Computed values

formula, space group, system, method, remark, result, experimental value
CdZnSnO4, Pmma, -, MACE-MPA-0 (machine-learned potential), without LO-TO splitting, highest phonon wavenumber at q = 0 (without LO–TO splitting) 635 cm⁻¹, -
WSnSe4, P3m1, -, LDA, -, heat of formation -0.2 eV per atom, -
TiSi₅C₅Sn, "Pm, No. 6", -, PBEsol, -, atomic volume 13 Å³/atom, -
Pb₄SeTe₃, "R3̄m, No. 166", -, LAK, -, calculated lowest direct bandgap 1.045 eV, -
CoAuAs2S2, P21, -3% biaxial strain in the (010) plane, PET-OMat-S (machine-learned potential), -, E_strained − E_unstrained 19.61 meV atom⁻¹; mean in-plane stress (negative in compression) -6.256 GPa, -
Pd₂Ni₂SiGe₃, "Pm, No. 6", under biaxial strain of -3% in the (001) plane, PBE, -, atomic volume 14 Å³/atom, -
SiGe, R-3m, +1.5% biaxial strain in the (0001) plane, PBEsol, doubtful: the gap is so narrow that the bands may be inverted, effective mass of electrons 0.04 mₑ, -
Ti₂TaNbB₈, "Pmmm, No. 47", -, PBEsol, -, calculated bandgap 0.0 eV, -
Sr3Ni2Ge4O14, C2, -, r²SCAN, -, magnetic moment per atom 0.1 Bohr magnetons per atom, -
CuInO₂, "P4mm, No. 99", external pressure of 4 GPa, PBEsol, -, calculated bandgap 0.0 eV, -
PbSiS₃, "R3c, No. 161", uniaxial strain ∥ [0001]: -1%, SCAN, -, calculated bandgap 1.6 eV, -
PdIn₃, "P6₃/mmc, No. 194", -, PBEsol, -, atomic volume 25 Å³/atom, -
Fe3NiB2, Fmm2, +3.38% shear strain between [001] and [100], AM05, -, magnetic moment per atom 1.0 Bohr magnetons per atom, -
Cd5S2Se2Te, Imm2, -, PBEsol, -, calculated bandgap 0.3 eV, -
ScBN2, P-6m2, on the lattice of AlBN2, SCAN, doubtful, mean density of states in a window of roughly ±0.2 eV centred on E_F 0.087 states/eV per atom, -
SrAu₂O₄, "I4₁/a, No. 88", -, PBEsol, -, heat of formation -1.1 eV per atom, -
Cd₂GeSiN₄, "Pc, No. 7", -, SevenNet-0 (machine-learned potential), -, G_VRH 68.81 GPa; E_Hill 179.8 GPa; Poisson's ratio from the Hill-averaged bulk and shear moduli 0.306; polycrystalline longitudinal sound velocity 6.327 km s⁻¹; shear sound speed (polycrystalline) 3.343 km s⁻¹; Θ_D (elastic) 474.9 K, -
NdPt₃, "Pm3̄m, No. 221", -, PET-OMat-S (machine-learned potential), -, heat of formation -0.9 eV per atom, -
AlBN₂, "R3m, No. 160", -, GW (G0W0@PBE), -, calculated lowest direct bandgap 5.515 eV, -
ZnTiWO₆, "Cm, No. 8", -, RPBE, -, heat of formation -2.3 eV per atom, -
IrPt₂Ni₅Si₈, "Pm, No. 6", under biaxial strain of +2.4% in the (001) plane, r2SCAN+rVV10, -, mean density of states in a window of roughly ±0.4 eV centred on E_F 0.258 states/eV per atom; E_strained − E_unstrained 16.44 meV atom⁻¹; mean in-plane stress (negative in compression) 8.137 GPa, -
SnSi₄Ge₅, "I4̄, No. 82", uniaxial strain ∥ [001]: +1%, GFN1-xTB (tight binding), -, "harmonic mean of the directional hole effective masses 0.166 mₑ; E_strained − E_unstrained 0.540 meV atom⁻¹; σ (uniaxial, tension positive) 0.727 GPa", -
Mg₄SnSiO₈, "C2/m, No. 12", -, PBEsol, -, heat of formation -2.6 eV per atom, -
ZnHgSTe, R3m, -, MACE-MPA-0 (machine-learned potential), -, lowest zone-center optical phonon frequency (negative if imaginary) 28.33 cm⁻¹, -
La₂NiZnSb₄, "P4̄m2, No. 115", under biaxial strain of -2.4% in the (110) plane, PBE, -, mean density of states in a window of roughly ±0.2 eV centred on E_F 0.340 states/eV per atom; mean in-plane stress (negative in compression) -3.011 GPa, -
Sc₂BN₃, "P4/mmm, No. 123", -, PBEsol, without LO-TO splitting, highest phonon wavenumber at q = 0 (without LO–TO splitting) 926 cm⁻¹, -
GaN, -, -, PBE, without LO-TO splitting, highest phonon wavenumber at q = 0 (without LO–TO splitting) 659 cm⁻¹, "highest zone-centre phonon = 692 cm⁻¹ (300 K, inelastic x-ray scattering)"
Rb₆GaAlO₆, "Cm, No. 8", under biaxial strain of -3.6% in the (001) plane, PBE, -, cell parameter a 7.129 Å; cell parameter along the b axis 11.26 Å; cell length c 7.224 Å; density 4.153 g cm⁻³; average nearest-neighbor distance 2.235 Å; minimum first-shell distance around O 1.777 Å, -
La5YO9, P3m1, +6.75% shear strain between [0001] and [1-100], PBE, -, calculated bandgap 3.7 eV, -
SrTiO₃, "P4mm, No. 99", -, SevenNet-l3i5+D3(BJ) (machine-learned potential), -, heat of formation -3.2 eV per atom, SrTiO3 (Pm-3m): formation enthalpy = -398.9 kcal/mol
La₂TaNbN₄, "P6̄m2, No. 187", -, PBE, -, mean density of states in a window of roughly ±0.2 eV centred on E_F 0.147 states/eV per atom, -
NiAuSn₈, "C222, No. 21", "(100) in-plane biaxial strain of +2.4%, no out-of-plane cell relaxation", SevenNet-l3i5 (machine-learned potential), -, E_strained − E_unstrained 7.666 meV atom⁻¹; mean in-plane stress (negative in compression) 1.885 GPa, -